Q: What does r²SCAN give for a substitutional bismuth impurity at the tin site (Bi_Sn) in CaIrGaSn (space group Cmc2₁) (1 of 8 replaced)?
A: The lattice parameter a is 4.279 Å, the b-axis lattice constant is 10.65 Å, the length of lattice vector c is 7.287 Å, the average distance from the dopant site to its 12 nearest neighbors is 3.137 Å and the relative change in mean atomic volume is 0.602 %.

Q: What does r²SCAN give for FePt3Ni2 (space group Cmmm)?
A: The lattice parameter a is 3.853 Å, the b-axis lattice constant is 11.58 Å and the length of lattice vector c is 7.205 Å.

Task: estimate the r2SCAN+rVV10 result for a substitutional bismuth impurity at the tin site (Bi_Sn) (site 3 of 4) in HfSn₄S₃Se₇ (space group P3m1) (1 of 12 replaced).
Answer: lattice parameter a 3.774 Å, length of lattice vector c 30.78 Å, average distance from the dopant site to its 6 nearest neighbors 2.792 Å and relative change in mean atomic volume 0.861 %

Task: estimate the HSE result for a substitutional nitrogen impurity at the oxygen site (N_O) (site 1 of 3) in Ba₃WO₆ (space group P2₁/c) (N doping level: 4.17%).
Answer: lattice parameter a 6.135 Å, b-axis lattice constant 6.275 Å, length of lattice vector c 10.64 Å, mean shortest interatomic distance from the doping site 1.975 Å and relative change in mean atomic volume 0.550 %

Q: What does r²SCAN give for a substitutional zirconium impurity at the yttrium site (Zr_Y) in YScAg₄ (space group P4/mmm) (1 of 4 replaced)?
A: The lattice parameter a is 3.607 Å, the length of lattice vector c is 9.036 Å, the average distance from the dopant site to its 10 nearest neighbors is 2.975 Å and the relative change in mean atomic volume is -1.503 %.

Q: What does r²SCAN give for a substitutional cadmium impurity at the indium site (Cd_In) in Au₃Ag₇In₂ (space group P2/m) (1 of 4 replaced)?
A: The lattice parameter a is 3.847 Å, the b-axis lattice constant is 4.185 Å, the length of lattice vector c is 14.74 Å, the average distance from the dopant site to its 8 nearest neighbors is 2.858 Å and the relative change in mean atomic volume is -0.318 %.

Task: estimate the r²SCAN result for WMo₈Pt₃ (space group P2/m).
Answer: lattice parameter a 5.591 Å, b-axis lattice constant 3.939 Å and length of lattice vector c 8.827 Å

Experiment gives MnCoGe (P63/mmc) a = 4.087, c = 5.316 Å (hexagonal Ni2In-type, X-ray diffraction).
Q: What does GGA-PBEsol give for MnCoGe (space group P6₃/mmc)?
A: The lattice parameter a is 4.022 Å and the length of lattice vector c is 5.020 Å.

In experiments on BaCrO3 (P63/mmc), a = 5.666, c = 9.412 Å (4-layer polytype, 295 K, synchrotron powder X-ray diffraction).
Task: estimate the r²SCAN result for 4H-BaCrO₃ (remark: not the ground state).
Answer: lattice parameter a 5.653 Å and length of lattice vector c 9.242 Å

Q: What does r²SCAN give for PtPdNi₆ (space group P4/mmm)?
A: The lattice parameter a is 3.617 Å and the length of lattice vector c is 7.227 Å.

Task: estimate the HSE result for ordered AlAs₀.₈P₀.₂ (space group I4̄).
Answer: lattice parameter a 8.907 Å, length of lattice vector c 5.634 Å, ρ 3.459 g/cc, average nearest-neighbour interatomic distance 2.416 Å and average nearest-neighbor distance around P (CN = 4) 2.381 Å

Task: estimate the r²SCAN result for a substitutional silver impurity at the gold site (Ag_Au) in Nb₃Au (space group P4/mmm) (1 of 8 replaced).
Answer: lattice parameter a 3.379 Å, length of lattice vector c 6.245 Å, average distance from the dopant site to its 14 nearest neighbors 3.058 Å and relative change in mean atomic volume 0.053 %

Q: What does r²SCAN give for In substituting for Zn (4-fold site) in Ba2MgZn3Si4 (space group P-4m2) (1 in 12)?
A: The lattice parameter a is 4.469 Å, the length of lattice vector c is 10.82 Å, the average distance from the dopant site to its 4 nearest neighbors is 2.763 Å and the relative change in mean atomic volume is 1.153 %.

Task: estimate the r²SCAN result for PtPd3Te8 (space group P-3m1).
Answer: lattice parameter a 4.068 Å and length of lattice vector c 21.06 Å

Q: What does r²SCAN give for Mg₂Zn₃S₂Te₃ (space group Cm)?
A: The lattice parameter a is 7.278 Å, the b-axis lattice constant is 4.202 Å and the length of lattice vector c is 17.46 Å.

Task: estimate the r²SCAN result for La2Rh4NiAs3 (space group C222).
Answer: lattice parameter a 5.992 Å, b-axis lattice constant 5.996 Å and length of lattice vector c 10.07 Å

In experiments on Cd2P3I (C2/c), a = 8.243, b = 9.334, c = 7.516 Å (on the paper's own axes).
Q: What does r²SCAN give for Cd₂P₃I (space group C2/c)?
A: The lattice parameter a is 8.317 Å, the b-axis lattice constant is 9.358 Å and the length of lattice vector c is 7.579 Å.

Measurements on SnGeS3 (P21/c) find b = 10.22, c = 6.873 Å (on the paper's own axes) and a density of 3.879 g/cm³ (monoclinic, calculated from X-ray cell).
Q: What does r2SCAN+rVV10 give for SnGeS₃ (space group P2₁/c)?
A: The lattice parameter a is 7.303 Å, the b-axis lattice constant is 10.11 Å, the length of lattice vector c is 6.857 Å, the ρ is 3.909 g/cc, the average nearest-neighbour interatomic distance is 2.297 Å and the conventional unit cell angle β is 105.1 deg.

Q: What does r²SCAN give for ScHf₆N₈ (space group Fm3̄m)?
A: The lattice parameter a is 8.970 Å.

Q: What does r²SCAN give for Te substituting for As (site 3 of 3) in Al5BN3As3 (space group P3m1) (1 in 12)?
A: The lattice parameter a is 3.391 Å, the length of lattice vector c is 17.65 Å, the average distance from the dopant site to its 4 nearest neighbors is 2.645 Å and the relative change in mean atomic volume is 0.009 %.

Task: estimate the r²SCAN result for a substitutional nickel impurity at the platinum site (Ni_Pt) in Ru₆Pt (space group P3̄m1) (Ni doping level: 12.5%).
Answer: lattice parameter a 2.708 Å, length of lattice vector c 30.17 Å, average distance from the dopant site to its 12 nearest neighbors 2.708 Å and relative change in mean atomic volume -0.576 %

Task: estimate the GGA-PBEsol result for a (100)-oriented film of ZrAgAl (~11 Å thick).
Answer: lattice parameter a 3.041 Å, b-axis lattice constant 11.53 Å, average nearest-neighbour interatomic distance 2.739 Å and thickness d from the bottommost to the topmost atom 8.999 Å

Q: What does r2SCAN+rVV10 give for NbW₃Se₅Te₃ (space group P3m1)?
A: The lattice parameter a is 3.395 Å and the length of lattice vector c is 27.37 Å.

Task: estimate the r²SCAN result for CrRu₅ (space group Amm2).
Answer: lattice parameter a 4.236 Å, b-axis lattice constant 2.694 Å, length of lattice vector c 13.91 Å, ρ 11.66 g/cc, average nearest-neighbour interatomic distance 2.616 Å and average nearest-neighbor distance around Ru (CN = 12) 2.659 Å